When LiMgAg2Au3 [C2] is calculated with N12, the atomic volume is 18.3 Å³/atom. We ran DFT (PBEsol) on YNi4SnAl2 [R-3m] (fixed YNi4GaAl2 cell) and found that its bulk modulus K is 149 GPa. We ran HSE12 on SnSe [I4/mmm] (fixed PbSe cell) and found that its calculated VBM–CBM gap is 0.82 eV. In the lab, unstrained SnSe (orthorhombic (GeS-type, Pnma)) shows a band gap of 0.89 eV (single crystal, 300 K, optical absorption). When 2H-Si is calculated with vdW-DF3-opt1, the calculated VBM–CBM gap is 0.40 eV. When Si (P63/mmc) is measured, the band gap is 1.2 eV (4-layer polytype, optical transmission). We ran HSE06 hybrid DFT on MnMoP2 [P63/mmc] (remark: doubtful) and found that its spin polarization ratio near the Fermi energy is -34.75 % and its second-order elastic constant C44 is 120.5 GPa. When Pb3Nb2TiO9 [P-3m1] is calculated with r2SCAN meta-GGA, the unit-cell parameter a is 5.677 Å, the unit cell dimension c is 6.982 Å, the density is 8.516 g/cm^3 and the average nearest-neighbor distance is 2.157 Å. When TaSn2PtS8 [P2/m] is calculated with vdW-DF2 (remark: doubtful: it includes the strain energy of another functional's geometry), the formation enthalpy is -0.53 eV/atom. We ran DFT-LDA on Cs2PdTeO6 [P-3m1] and found that its atomic volume is 17.8 Å³/atom.